CeMo2CSi2 (P4/mmm): calculated and measured properties

Lattice constant c: expt.: 5.376 Å (tetragonal CeCr2Si2C-type) | calculated: PBEsol 5.297 Å; r2SCAN 5.335 Å
Band gap: expt.: 0 eV (a metal, no gap) | calculated: PBEsol 0.00 eV; PW91 0.00 eV; r2SCAN 0.00 eV; PBE 0.00 eV
Lattice constant a: expt.: 4.213 Å (tetragonal CeCr2Si2C-type) | calculated: PBEsol 4.183 Å; r2SCAN 4.212 Å